Calculated properties

LaCo3B4O12 [R32] (+3% biaxial strain in the (0001) plane) was studied in hybrid DFT (HSE06), where its computed smallest direct gap equals 3.673 eV.
Measurements on BeTe (F-43m) find a smallest direct gap of 4.1 eV (zinc blende, 300 K, optical reflection). Within DFT (PBE), zinc blende beryllium telluride is found to have a computed smallest direct gap of 3.659 eV.
Measurements on CdS (P63mc) find a band gap of 2.42 eV. rock-salt CdS [Fm-3m] was studied in HSEsol, where its computed smallest direct gap equals 2.922 eV.
Measurements on unstrained W0.5Mo0.5Se2 (alloy, P63/mmc) find a smallest direct gap of 1.56 eV (optical absorption at room temperature). Within DFT (r2SCAN), ordered W0.5Mo0.5Se2 [P-6m2] (-3.6% biaxial strain in the (0001) plane) is found to have a computed smallest direct gap of 1.704 eV.
In the lab, W0.5Mo0.5SSe (alloy, P63/mmc) shows an optical gap of 1.74 eV (nanostructure, UV-Vis absorbance). Within r²SCAN0, ordered W0.5Mo0.5SSe [P3m1] (-2% uniaxial strain along [11-20]) is found to have a computed smallest direct gap of 2.087 eV.
Within WC, GeSc4Te7 [P-3m1] is found to have a computed smallest direct gap of 0.987 eV.
In2GaAl4P7 (indium gallium aluminum phosphide) [Imm2] (-1% biaxial strain in the (001) plane) was studied in DFT (PBE), where its computed smallest direct gap equals 1.379 eV.
Measurements on BaSrTi2O6 (alloy, Pm-3m) find a smallest direct gap of 3.96 eV (film, optical transmittance). BaSrTi2O6 [Cm] was studied in DFT (PBEsol), where its computed smallest direct gap equals 2.395 eV.
Within GW (G0W0 from PBEsol), otavite (cadmium carbonate) is found to have a computed smallest direct gap of 5.537 eV.
ordered In0.8Ga0.2P0.2As0.8 [I-4m2] was studied in HSE03, where its computed smallest direct gap equals 0.563 eV.
Within HSEsol, In2PAs [P3m1] is found to have a computed smallest direct gap of 0.653 eV.
Within WC, ordered Cd0.25Zn0.75S0.75Se0.25 [P3m1] (+3% biaxial strain in the (0001) plane) is found to have a computed smallest direct gap of 1.250 eV.
Within AM05, NbVO5 (niobium vanadium oxide) [Cm] is found to have a computed smallest direct gap of 1.955 eV.
Within HSE06@PBE, ordered In0.75Ga0.25Te [P3m1] (-1% biaxial strain in the (0001) plane) is found to have a computed smallest direct gap of 0.947 eV.
Within GW (G0W0 from PBE), AgNO3 [R3m] is found to have a computed smallest direct gap of 4.765 eV.
Within DFT (PBEsol), Ba3SrTa2O9 [P-3m1] (+0.8% biaxial strain in the (11-20) plane) is found to have a computed smallest direct gap of 3.548 eV.